First-principles data

formula  space group  system  method  calculated E_gap [eV]  measured
Cu2CdSiSe4  I-4  +2.4% biaxial strain in the (001) plane, other dimensions held  RPBE  0.62  -
CaIrO3  Cmcm  +1.6% biaxial strain in the (001) plane  DFT (PBE)  0.00  unstrained CaIrO3 (post-perovskite, Cmcm): band gap = 0.34 eV (resistivity)
InGa2N3  Cm  +2% biaxial strain in the (100) plane, other dimensions held  PBE0@PBE  1.90  -
cubic spinel CuRh2O4  -  +1.5% uniaxial strain along [110]  DFT (PBE)  0.00  -
Li2SrTa2O7  I4/mmm  -  HSE03  3.39  band gap = 3.9 eV (powder, diffuse reflectance)
CoCuAl  Imma  at 8 GPa  DFT (PBEsol)  0.00  -
Ti2AuCu  P4mm  -  WC  0.00  -
rock salt NaF  -  -2% uniaxial strain along [110]  PBE0@PBE  9.06  unstrained NaF (Fm-3m): band gap = 11.5 eV (approximate value)